Compound  Space group  Method  Formation energy [eV per atom]  measured
orthorhombic TiNiSi  Pnma  r2SCANh  -0.9  -
rhombohedral Na4BaP2  R-3m  LAK  -0.7  -
orthorhombic TeO2  Pca21  r2SCAN meta-GGA  -1.0  TeO2 (P43212): formation enthalpy = -322.7 kJ/mol (298.15 K)
HoErN2  R-3m  r2SCAN+rVV10  -2.1  -